DD-RSH-CAM predicts that rock-salt YN (Fm-3m) (+1.5% uniaxial strain along [001], other dimensions held) has a calculated direct band gap of 1.578 eV. Experiment gives unstrained YN (Fm-3m) a smallest direct gap of 1.45 eV (powder, optical absorption edge).

GGA-PBEsol predicts that Ba6NiZn (P-31c) (remark: without LO-TO splitting) has a maximum zone-center phonon frequency (no LO-TO splitting) of 115 cm⁻¹.

rev-vdW-DF2 gives Ga2 S1 Se2 (P-3m1, trigonal) a heat of formation of -0.5 eV per atom.

r2SCAN+rVV10 predicts that ordered Hf0.8Ti0.2Se1.6Te0.4 (P3m1, trigonal) has a density of 7.103 g cm⁻³, a ⟨d_NN⟩ of 2.673 Å, a lattice parameter along the a axis of 3.757 Å, a length of lattice vector c of 31.54 Å and a mean distance d_avg of the 6 nearest atoms from the Ti site of 2.602 Å.

OFR2 predicts that O4 Pb2 Tc1 (I4/mmm, tetragonal) (remark: doubtful: it includes the strain energy of another functional's geometry) has a heat of formation of -1.3 eV per atom.

PBEsol+SOC predicts that Sc3TiC2 (P63/mmc) (at 6 GPa) has a net magnetization of 0.1 Bohr magnetons per atom.

HSE predicts that Ca1 Hg2 Mg1 S7 Zn3 (Cm, monoclinic) has a cell volume per atom of 23 Å³/atom.

HSE predicts that Hf4 Ir3 Mo1 (I4/mmm, tetragonal) has a calculated energy band gap of 0.0 eV.

PET-OMat-S (machine-learned potential) predicts that MoPd12 (Im-3) has a lowest optical phonon frequency at Γ (imaginary shown as negative) of 80.04 cm⁻¹.

r2SCAN0 predicts that C1 F5 N1 S2 (P-1, triclinic) (+2% (100) biaxial strain, out-of-plane dimension fixed) has a calculated energy band gap of 5.7 eV.

r2SCAN0 gives As2 Ba1 O6 (C2/c, monoclinic) a calculated direct band gap of 5.979 eV.

HSE06@PBE gives Be1 Te2 Zn1 (P-4m2, tetragonal) ((001)-plane biaxial strain: -0.75%) a calculated energy band gap of 2.3 eV.